According to r²SCAN+rVV10, ZrHSe (space group P-6m2) has an atomic volume of 14.2 Å^3/atom.

At the r²SCAN+rVV10 level, NdBi2O4Cl (space group P4/mmm) shows an atomic volume of 17.2 Å^3/atom. Measurements on it find a volume of 17.16 Å³/atom (diffraction).

According to r2SCAN, 2H-CuScO2 has an atomic volume of 12.7 Å^3/atom. As measured, it has a volume of 12.78 Å³/atom (11 K, diffraction).

At the r2SCAN level, Ce2OsSi3 (space group Fmmm) shows an atomic volume of 20.2 Å^3/atom.

According to r²SCAN+rVV10, SrYScO4 (space group Pnma) has an atomic volume of 13.3 Å^3/atom.

According to r2SCAN, Rb4TiO4 (space group P-1) has an atomic volume of 21.4 Å^3/atom.

At the r2SCAN level, Tb2Al (space group Pnma) shows an atomic volume of 26.6 Å^3/atom.

According to r²SCAN+rVV10, Cu2ZnGeTe4 (space group I-42m) (non-spin-polarized) has an atomic volume of 26.8 Å^3/atom.

According to HSE06, MgTa2N4 (space group Cmcm) has an atomic volume of 11.0 Å^3/atom.

At the r2SCAN level, Mg3(BO3)2 (space group Pnnm) shows an atomic volume of 9.3 Å^3/atom. Experimentally, Mg3(BO3)2 (Pnnm) has a volume of 9.29 Å³/atom (diffraction).

At the r²SCAN+rVV10 level, MoP2 (space group Cmc21) shows an atomic volume of 14.7 Å^3/atom.

At the r²SCAN+rVV10 level, NbSe2Br2 (space group P-1) shows an atomic volume of 26.1 Å^3/atom. Experimentally, NbSe2Br2 (P-1) has a volume of 26.08 Å³/atom (293 K, diffraction).

According to r²SCAN+U, YbCuW2O8 (space group P2/c) has an atomic volume of 12.2 Å^3/atom. When it is measured, the volume is 12.07 Å³/atom (diffraction).

According to r²SCAN+rVV10, Na3HgBi (space group R3m) has an atomic volume of 26.2 Å^3/atom.

According to r2SCAN, Y2Hf2N3 (space group R-3m) has an atomic volume of 15.0 Å^3/atom.

According to r2SCAN, clinopyroxene MgGeO3 (space group C2/c) has an atomic volume of 10.9 Å^3/atom. In the lab, it shows a volume of 10.88 Å³/atom (293 K, diffraction).

At the HSE06+D3 level, Sb4SiS7 (space group P-3m1) shows an atomic volume of 21.9 Å^3/atom.

At the r2SCAN level, HfVF6 (space group Fm-3m) shows an atomic volume of 16.8 Å^3/atom. Experimentally, it has a volume of 16.25 Å³/atom (diffraction).

At the r²SCAN+U level, Sr2CoWO6 (space group C2/m) shows an atomic volume of 12.5 Å^3/atom. Experiment gives Sr2CoWO6 (P21/c) a volume of 12.39 Å³/atom (diffraction).

At the r²SCAN+rVV10 level, In2As2Te5 (space group P-3m1) shows an atomic volume of 29.0 Å^3/atom.

According to r²SCAN+rVV10, HfTe4 (space group P4/mcc) has an atomic volume of 31.3 Å^3/atom.

At the r²SCAN+rVV10 level, Mn4H7 (space group P63/mmc) shows an atomic volume of 7.9 Å^3/atom.

At the HSE06 level, Mg2VO4 (space group I41/amd) shows an atomic volume of 10.3 Å^3/atom.

According to r2SCAN, CaZn2Sb2 (space group P-3m1) has an atomic volume of 25.5 Å^3/atom. Experimentally, CaZn2Sb2 (P-3m1) has a volume of 25.50 Å³/atom (diffraction).